First-principles data

With HSE06@PBE, we obtain for the (11-20) surface of PbSnSTe (space group R3m) (6.6 Å film) a calculated bandgap energy of 0.8 eV.

Calculations on a (100)-oriented SnGeO₄ surface (space group Cmmm) (d_slab = 6.5 Å) with DFT (LDA) yield a calculated bandgap energy of 0.9 eV.

Calculations on SiAsPO₇ (space group P2₁) with DFT-HSE06 yield a calculated bandgap energy of 5.2 eV.

With DFT-PBE, we obtain for YSc₂AlGa₂N₆ (space group Pmm2) a calculated bandgap energy of 1.1 eV.

Calculations on a 2D form of Cr₂O₅ (dichromium pentoxide) (space group Pmmn) (number of layers: 2) with revPBE (remark: doubtful) yield a calculated bandgap energy of 0.5 eV.

Calculations on a 2D form of r-boron nitride (number of layers: 2) with DFT (LDA) yield a calculated bandgap energy of 4.3 eV. In the lab, BN (R3m) shows an optical gap of 6.15 eV (film, 1 layer, 4 K, deep-UV reflectance contrast).

Calculations on zinc-blende ZnO with DFT-PBEsol yield a calculated bandgap energy of 0.6 eV. Experimentally, ZnO (F-43m) has a band gap of 3.27 eV (zinc blende).

Calculations on the (11-20) surface of InAl3N4 (space group P3m1) (4.8 Å film) with HSE06@PBE yield a calculated bandgap energy of 2.3 eV.